DFT results

crystal & symmetry & case & measured & method & remark & volume [Å³ per atom] \\
\hline
Ag$_{2}$HgSe$_{3}$SiTe & #8 & (001)-plane biaxial strain: -0.75% & - & DFT-PBEsol & - & 26 \\
Cd$_{3}$Mg$_{3}$S$_{4}$Se$_{2}$ & #99 & - & - & DFT-r2SCAN & - & 20 \\
As$_{2}$B$_{3}$Sb & #115 & - & - & vdW-DF3-opt1 & - & 15 \\
Al$_{5}$As$_{3}$O$_{3}$ & #25 & - & - & SOGGA & - & 19 \\
Sr6AsN & C2/m & -1% uniaxial strain along [100] & - & DFT-r2SCAN & - & 40 \\
AsHf$_{4}$N$_{2}$S & #187 & - & - & r2SCAN+SOC & - & 15 \\
BaInLa$_{2}$N & #123 & - & - & PET-OMat-S (machine-learned potential) & - & 30 \\
Co$_{2}$Ru$_{3}$W & #187 & - & - & HISS & doubtful & 14 \\
CCu$_{2}$LaRu$_{2}$ & #123 & - & - & DFT-r2SCAN & - & 15 \\
Ga$_{3}$Pd$_{2}$ & #164 & - & - & r2SCAN-L & - & 17 \\
Al$_{6}$Fe$_{2}$HfOsTi$_{2}$ & #8 & - & - & DFT-r2SCAN & - & 14 \\
ZnSiN$_{2}$ (zinc silicon nitride) & #160 & under 6 GPa & - & DFT-r2SCAN & - & 10 \\
Zr2SbS & R3m & - & - & HSE12s+SOC & - & 21 \\
As$_{3}$B$_{4}$InPSb & #1 & - & - & DFT-PBEsol & - & 16 \\
AlBN$_{2}$ & #115 & - & - & PET-MAD-S 1.6 (machine-learned potential) & - & 8 \\
AsISn$_{2}$ & #166 & - & - & DFT-r2SCAN & - & 31 \\
GaP (gallium monophosphide) & #194 & - & GaP (F-43m): volume 20.24 Å³/atom (diffraction) & DFT-PBEsol & - & 17 \\
MgZnO2 & P4/nmm & +1.5% uniaxial strain along [100] & - & DFT-PBEsol & - & 10 \\
Br$_{2}$ClF$_{4}$ILi$_{4}$ & #38 & - & - & DFT-r2SCAN & - & 18 \\
PRhS & #198 & - & - & MACE-MPA-0 (machine-learned potential) & - & 16 \\
LaNPZn & #160 & - & - & MACE-MPA-0 (machine-learned potential) & doubtful: it relaxed to a cell whose proportions differ from the given one's by over 8% & 20 \\
AlAsInSb & #17 & - & - & DFT-PBEsol & - & 28 \\
KI2 & C2/m & - & - & PET-OMat-S (machine-learned potential) & - & 51 \\
K3O4Br & I4/mmm & - & - & DFT-r2SCAN & - & 22 \\